{"compound": "rhombohedral NiRhF6", "space_group": "#148", "system": "Ni-site Mg (MgNi), 1 out of 4", "method": "HSEsol", "theoretical gap between filled and empty levels [eV]": 1.840, "net spin moment of the cell [μB]": 10, "largest spin moment on one atom [μB]": 1.794}
{"compound": "TiAg2Cu3Al4", "space_group": "Cm", "system": "(010) surface, 8.3 Å film", "method": "optPBE-vdW", "remark": "doubtful: it includes the strain energy of another functional's geometry", "surface energy [J/m²]": 1.0}
{"compound": "Zn4O3S", "space_group": "I-42m", "method": "DFT (r2SCAN)", "lattice constant a [Å]": 4.790, "lattice constant c [Å]": 9.394}
{"compound": "rhombohedral Sb2Se2Te", "space_group": "#160", "system": "Sb-site Re (ReSb) (next to 6 Se), 1 out of 14", "method": "hybrid DFT (HSE06)", "theoretical gap between filled and empty levels [eV]": 0.127, "net spin moment of the cell [μB]": 2, "largest spin moment on one atom [μB]": 1.618}
{"compound": "orthorhombic Ca6Pt5Au (001)", "space_group": "#71", "system": "slab thickness = 7.3 Å", "method": "MACE-MPA-0 (machine-learned potential)", "surface energy [J/m²]": 0.8}
{"compound": "monoclinic Ga2AlAs3 (010)", "space_group": "#9", "system": "slab thickness = 6.9 Å", "method": "hybrid DFT (HSE06)", "theoretical band gap [eV]": 2.0}
{"compound": "orthorhombic Pd3Cu5", "space_group": "#65", "method": "DFT (r2SCAN)", "lattice constant a [Å]": 6.965, "lattice constant b [Å]": 7.685, "lattice constant c [Å]": 3.842}
{"compound": "Hf3Ta2NbC6", "space_group": "P-3m1", "system": "Sc substituting for Hf (site 2 of 2), 1 in 9", "method": "DFT (r2SCAN)", "lattice constant a [Å]": 3.210, "lattice constant c [Å]": 15.80, "mean distance from the doped site to its 6 nearest neighbours [Å]": 2.316, "change in volume per atom [%]": -0.073}
{"compound": "trigonal Ag5Cu4", "space_group": "#157", "method": "SCAN+rVV10", "density of states within about 0.4 eV of the Fermi level [states/eV per atom]": 0.249}
{"compound": "Mn3Ga", "space_group": "P63/mmc", "system": "(10-10) surface, 8.8 Å film", "method": "HSE12s", "remark": "not the ground state; doubtful: it includes the strain energy of another functional's geometry", "surface energy [J/m²]": 0.4}
{"compound": "monoclinic Si4CSn3", "space_group": "#8", "method": "GFN1-xTB (tight binding)", "remark": "doubtful: it relaxed to a cell whose proportions differ from the given one's by over 8%", "volume [Å³ per atom]": 18}
{"compound": "delta-TiH2", "space_group": "Fm-3m", "system": "(111) surface, 15.2 Å film", "method": "DFT-PBEsol", "work function [eV]": 4.3}
{"compound": "orthorhombic Rb2Mn3S4", "space_group": "#72", "system": "neutral interstitial O (O_i), periodic cell with 36 atoms", "method": "PBEsol0", "remark": "not the ground state; doubtful", "theoretical widest gap near the Fermi level [eV]": 2.243}
{"compound": "cristobalite-type GeO2", "space_group": "#92", "experiment": "GeO2 (rutile, P42/mnm): band gap = 4.68 eV (10 K, optical absorption)", "method": "OFR2", "theoretical widest gap near the Fermi level [eV]": 3.506, "theoretical gap between filled and empty levels [eV]": 3.506}
{"compound": "tetragonal YSc2Ir3 (110)", "space_group": "#123", "system": "slab thickness = 9.1 Å", "method": "DFT (LDA)", "density of states within about 0.2 eV of the Fermi level [states/eV per atom]": 0.569}
{"compound": "cubic BaBi3 (311)", "space_group": "#221", "system": "slab thickness = 9.1 Å", "method": "r2SCAN+SOC", "work function [eV]": 3.1}